- monoclinic SbO5P in C2/c, monoclinic: DFT (r2SCAN) mean atomic volume 12.5 Å^3/atom [lab value: volume 12.35 Å³/atom (diffraction)]
- Nb3Al2C in P4132: r²SCAN+rVV10 net spin moment 0.00 μ_B/atom
- orthorhombic CdLuAsSe in Pnma, orthorhombic, neutral vacant Se site: r²SCAN+rVV10 change in net spin moment caused by a single vacancy 0.00 Bohr magnetons
- SiC2 in Pna21: DFT (r2SCAN) B0 252 GPa